[DFT (r2SCAN)] CdAg [Pm-3m] (remark: doubtful): mean Fermi speed = 15.11 10⁵ m/s
[RPBE] zinc blende GaN [F-43m]: average volume per atom = 12.0 Å3/atom [measured: GaN (P63mc): volume = 11.52 Å³/atom (diffraction)]
[optB88-vdW] OSe2Y2, two-dimensional crystal: valence band maximum below the vacuum level = 4.94 eV
[DFT (LDA)] CsCl-type AgI [Pm-3m] (remark: doubtful): electronic density of states near the Fermi level (within about 0.2 eV) = 0.139 states/eV per atom
[DFT-PBE] NaSe2Yb [R-3m], -3% uniaxial strain along [1-100], other dimensions held: minimum optical phonon frequency ω_min at the Γ point (imaginary modes negative) = 104.7 cm^-1
[PET-OMat-S (machine-learned potential)] As2PTlZn3 [P-6m2], +1% biaxial strain in the (0001) plane, other dimensions held: strain energy = 1.657 meV atom⁻¹, average of the two in-plane principal stresses (tension taken as positive) = 1.174 GPa
[DFT-PBEsol] zinc blende BiGa: incompressibility = 42 GPa
[DFT-PBE] CoCu2Ni [P2/m]: electronic density of states near the Fermi level (within about 0.2 eV) = 1.044 states/eV per atom, mean Fermi speed = 2.575 10⁵ m/s, degree of spin polarisation around E_F = -65.49 %, maximum local spin moment = 1.769 μB
[HSE06@PBE] K2TaNbO6 [P4/mmm]: computed direct gap E_g,dir = 3.741 eV
[DFT (r2SCAN)] AlCu [R-3m]: electronic density of states near the Fermi level (within about 0.2 eV) = 0.309 states/eV per atom, mean Fermi speed = 9.379 10⁵ m/s
[PBE+D3] Br3CdCs [P6_3/mmc]: computed direct gap E_g,dir = 2.904 eV [measured: optical gap = 4.1 eV (experimental value quoted from earlier work)]
[MACE-MPA-0 (machine-learned potential)] AlCuI4, two-dimensional crystal, -0.5% biaxial strain in its plane: strain energy = 0.309 meV atom⁻¹, average in-plane stress σ_2D (+ tensile, − compressive) = -0.212 N/m
[MACE-MPA-0 (machine-learned potential)] La2ScAlO6 [I4/m], -1% uniaxial strain along [100]: strain energy = 0.868 meV atom⁻¹, uniaxial stress σ (positive in tension) = -2.284 GPa
[PET-MAD-S 1.6 (machine-learned potential)] RuNiGe2 [P21/m], +1.2% biaxial strain in the (001) plane: strain energy = 3.317 meV atom⁻¹, average of the two in-plane principal stresses (tension taken as positive) = 3.055 GPa
[DFT-PBE] CoO4V [Cmmm]: distance from O to its farthest first-shell neighbor = 1.902 Å
[PBE+U] GdTlZn [P6_3/mmc], +0.8% biaxial strain in the (0001) plane: net spin moment = 2.50 μB per atom
[PET-OMat-S (machine-learned potential)] Mn2PdZn [P4/mmm], -0.5% biaxial strain in the (001) plane: average volume per atom = 14.6 Å3/atom
[DFT-PBE] LaPt2Sn [P4/mmm]: electronic density of states near the Fermi level (within about 0.2 eV) = 0.486 states/eV per atom, G_H = 21.97 GPa, Hill-averaged Young's modulus = 61.50 GPa, C11 = 136.1 GPa, C12 = 90.07 GPa, C13 = 82.44 GPa
[DFT-PBE] AgSe [Pnma], on the lattice of AgTe: CBM effective mass = 0.47 m0
[hybrid DFT (HSE06)] GeSbScSe4 [Cmme]: computed direct gap E_g,dir = 0.171 eV
[DFT-PBEsol] CoMnNiPd [Pmm2], +2.25% biaxial strain in the (100) plane, other dimensions held: mean distance to the closest neighbouring atom = 2.501 Å, shortest Ni nearest-neighbour distance = 2.523 Å, distance from Ni to its farthest first-shell neighbor = 2.749 Å
[hybrid DFT (HSE06)] Cr3MnSe4 [P2/m], +3.6% uniaxial strain along [100]: computed band gap = 0.00 eV
[DFT-PBEsol] AlIn3P4 [P3m1]: average volume per atom = 24.1 Å3/atom
[GFN1-xTB (tight binding)] SnSi11 [C222], +0.8% biaxial strain in the (001) plane: average volume per atom = 17.4 Å3/atom